* ZrGeO4 [Cmmm]: PBEsol (remark: without LO-TO splitting) highest phonon wavenumber at q = 0 (without LO–TO splitting) 781 cm^-1 [observed: ZrGeO4 (I41/a): highest zone-centre phonon = 802 cm⁻¹ (powder, Raman spectroscopy)]
* C7H7ClO4 [P-1], under 0.5 GPa: rVV10 (remark: without LO-TO splitting) highest phonon wavenumber at q = 0 (without LO–TO splitting) 3439 cm^-1